First-principles data

formula & symmetry & method & result & experiment \\
\hline
tetradymite-type Sb$_2$SeTe$_2$ & - & r2SCAN+D3(BJ) & a-axis lattice constant 4.196 Å; unit-cell parameter c 30.31 Å; ρ 6.227 g/cm³; avg. NN distance r$_{NN}$ 2.984 Å; shortest Te–X distance (X in the first shell) 2.978 Å; longest Te–neighbour distance in the first coordination sphere 2.978 Å & a = 4.178, c = 29.896 Å (rhombohedral tetradymite, 300 K, hexagonal setting, powder XRD) \\
Ba5P2OSe & P4/mmm & HSE06 & elastic tensor component C$_{33}$ 75.80 GPa; elastic tensor component C$_{44}$ 20.31 GPa; isotropic Poisson ratio (VRH) 0.256; longitudinal wave velocity of the polycrystalline aggregate 3.943 km/s; shear sound speed (polycrystalline) 2.259 km/s; elastic-constant Debye temperature T$_D$ 231.6 K & - \\
Ga$_2$CS & No. 115 & r2SCAN & ΔH$_f$ -0.26 eV atom⁻¹ & - \\
Fe4IrNiSi2 & P-4m2 & PET-OMat-S (machine-learned potential) & elastic tensor component C$_{44}$ 103.8 GPa; isotropic Poisson ratio (VRH) 0.351; longitudinal wave velocity of the polycrystalline aggregate 5.652 km/s; shear sound speed (polycrystalline) 2.711 km/s; elastic-constant Debye temperature T$_D$ 398.7 K & - \\